With DFT-PBEsol, we obtain for Ga substituting for Ge in Cu2GeTe3 (Cc) (1 in 6) a substitution energy of -0.86 eV.
Calculations on ordered Ta₀.₂₅Nb₀.₇₅Sn₂ (P422) with DFT-HSE06 yield a V/N of 22.1 Å³ per atom.
With DFT-PBEsol, we obtain for a two-dimensional crystal of In₂Si₂P₃Br₃ (remark: doubtful) an ionization potential of 5.80 eV.
Calculations on Sr₂SI₂ (C2/m) with vdW-DF-C09 yield a V/N of 35.6 Å³ per atom.
With DFT-r2SCAN, we obtain for the point defect W_Pt (11-fold site) in Pt₂Ge (P31m) (1/18 substitution) (remark: doubtful: it includes the strain energy of another functional's geometry) a substitution energy of 2.12 eV.
With PBEsol+DMFT, we obtain for the point defect Pd_Rh (site 1 of 2) in RhAl₂ (P6̄2m) (16.7% Pd-doped) a largest paramagnetic-state d-shell local moment at long times of 0.049 μ_B and a maximum short-time (τ = 0) d-shell moment of 1.123 μ_B.
With r2SCAN+rVV10, we obtain for Cs₃PS₃ (R3m) a calculated largest E_g near the Fermi energy of 2.719 eV and a calculated occupied-unoccupied gap of 2.719 eV.
Calculations on a two-dimensional crystal of Bi₅SbSe₃Te₆ with HISS+SOC (remark: doubtful) yield an ionization potential of 5.87 eV.
Calculations on the (100) facet of Pb₃Sn₂S₅ (C2/m) (10.6 Å thick film) with HLE16 yield a calculated electronic band gap of 0.95 eV.
Calculations on the point defect P_Sb in ordered In₀.₇₅Al₀.₂₅As₀.₇₅Sb₀.₂₅ (Pmm2) (1/4 substitution) with PET-OMAD-S (machine-learned potential) yield a substitution energy of -0.50 eV.
With r2SCAN+rVV10, we obtain for the (110) facet of ordered Zr₂.₅Ti₀.₅Zn₂ (P4/mmm) (9.2 Å thick film) a γ_surf of 1.94 J m-2.
Calculations on MnRh₆Cd₄In (Amm2) with DFT-PBEsol yield a formation energy from the elements of -0.11 eV/atom.
Calculations on the (100) facet of BaCaLa (P4/nmm) (5.9 Å thick film) with DFT-HSE06 yield a work function φ of 2.57 eV.
With DFT-r2SCAN, we obtain for ordered In₀.₅Al₀.₅Sb (P4̄m2) a length of lattice vector a of 4.498 Å and a lattice parameter c of 12.73 Å.
With HISS, we obtain for the neutral point defect Vac_Mo (next to 6 S) in MoVS₃Se (P3m1) (36-atom host supercell) a total magnetization of the cell of 6.011 μ_B and a maximum local spin moment of 1.270 μ_B.
With PET-OMat-S (machine-learned potential), we obtain for IrCo₂NiGa₄ (R3̄m) a formation energy from the elements of -0.30 eV/atom.
With DFT-HSE06, we obtain for Zr₄IrGa (I422) a N(E) within ~0.4 eV of E_F of 0.758 states/eV per atom.
With WC, we obtain for lithium thiogallate (I4̄2d) a calculated electronic band gap of 2.85 eV. Experimentally, LiGaS2 (Pna21) has an optical gap of 4.02 eV (at 80 K, from a Tauc plot of absorption, on a single crystal).
Calculations on the (001) surface of SrGeN2 (P21/c) (7.9 Å film) with HSE12s+SOC yield a conduction band minimum below the vacuum level of 1.47 eV.
Calculations on the neutral point defect V_Si in Co₃NiSiGe (Pmn2₁) (24-atom host supercell) with r2SCAN+rVV10 yield a N(E) within ~0.4 eV of E_F of 0.651 states/eV per atom, a spin polarization near the Fermi level of -41.90 %, a total magnetization of the cell of 15.41 μ_B and a maximum local spin moment of 1.674 μ_B.
With DFT-PBEsol, we obtain for Ba₃Nb₂CrO₉ (P3̄m1) a N(E) within ~0.4 eV of E_F of 0.139 states/eV per atom, a spin polarization near the Fermi level of -67.90 %, a highest Γ-point phonon frequency of the simulation cell of 683.6 cm-1 and a maximum local spin moment of 2.100 μ_B.
Calculations on the point defect Bi_Sn in Na₂CoSnO₄ (P2/m) (1/4 substitution) with r2SCAN+rVV10 yield a total magnetization of the cell of 13 μ_B and a maximum local spin moment of 2.693 μ_B.
With DFT-r2SCAN, we obtain for Ag₂HgGeSe₂Te₂ (Fmm2) a formation energy from the elements of -0.17 eV/atom.
Calculations on Y3MnAl3Ge2 (P-62m) with DFT-r2SCAN (remark: doubtful) yield a V/N of 19.7 Å³ per atom.